According to r2SCAN+U, CdNi2O4 (I41/amd) has a mean atomic volume of 11.0 Å³/atom.
At the r2SCAN+rVV10 level, AlFeSb (F$\bar{4}$3m) shows a mean atomic volume of 18.1 Å³/atom.
At the r2SCAN level, zinc tin diphosphide (ZnSnP$_{2}$) (P$\bar{4}$2c) shows a mean atomic volume of 22.6 Å³/atom.
According to r2SCAN+U, TiRu2O6 (P42/mnm) has a mean atomic volume of 10.6 Å³/atom.
According to HSE06+D3, MnO$_{6}$SnV (P2/c) has a mean atomic volume of 10.4 Å³/atom.
According to r2SCAN, ScCr2Co (P4mm) has a mean atomic volume of 14.3 Å³/atom.
At the r2SCAN level, Co$_{8}$Ni$_{5}$ (R$\bar{3}$m) shows a mean atomic volume of 10.9 Å³/atom.
According to r2SCAN, Pt4Ga7 (P-43m) has a mean atomic volume of 18.7 Å³/atom.
At the r2SCAN+rVV10 level, C$_{6}$N$_{9}$Sc (R32) (no spin) shows a mean atomic volume of 21.3 Å³/atom.
At the r2SCAN level, B$_{5}$Be$_{4}$H$_{24}$Li (P$\bar{4}$) shows a mean atomic volume of 10.8 Å³/atom.
In the lab, As2NaSn2 (R-3m) shows a volume of 25.55 Å³/atom (diffraction). According to rev-vdW-DF2, As$_{2}$NaSn$_{2}$ (R$\bar{3}$m) has a mean atomic volume of 26.2 Å³/atom.
At the r2SCAN level, CoFe$_{3}$Sb$_{4}$ (P2/m) shows a mean atomic volume of 18.1 Å³/atom.
At the r2SCAN+rVV10 level, silver(II) chloride (AgCl$_{2}$) (C2/m) shows a mean atomic volume of 23.9 Å³/atom.
According to r2SCAN+rVV10, B6As (Cmcm) has a mean atomic volume of 9.2 Å³/atom.
At the r2SCAN level, Co$_{4}$MnSi$_{3}$ (P4/mmm) shows a mean atomic volume of 10.7 Å³/atom.
When Fe2Ti (P63/mmc) is measured, the volume is 13.00 Å³/atom (diffraction). According to r2SCAN, C15 Fe$_{2}$Ti has a mean atomic volume of 13.3 Å³/atom.
At the r2SCAN+rVV10 level, O$_{7}$SbY$_{3}$ (Amm2) shows a mean atomic volume of 13.2 Å³/atom.
According to r2SCAN, Ba2MoTcO6 (Fm-3m) has a mean atomic volume of 13.2 Å³/atom.
According to r2SCAN+rVV10, C$_{3}$SbY$_{2}$ (C2/m) has a mean atomic volume of 18.0 Å³/atom.
In experiments on Fe3O4 (Fd-3m), the volume is 10.56 Å³/atom (diffraction). According to r2SCAN+U, triiron tetraoxide (Fe$_{3}$O$_{4}$) (C2/m) has a mean atomic volume of 10.9 Å³/atom.
At the r2SCAN+rVV10 level, tin sesquiselenide (Sn$_{2}$Se$_{3}$) (R$\bar{3}$m) shows a mean atomic volume of 26.1 Å³/atom.
At the r2SCAN level, CuNi$_{4}$Pd$_{4}$ (I4mm) shows a mean atomic volume of 12.7 Å³/atom.
According to r2SCAN, Cu$_{2}$Ge$_{2}$RhSi$_{2}$Ti$_{2}$ (Cmce) has a mean atomic volume of 14.3 Å³/atom.
At the r2SCAN level, La$_{3}$Ru$_{7}$ (P$\bar{6}$m2) shows a mean atomic volume of 18.6 Å³/atom.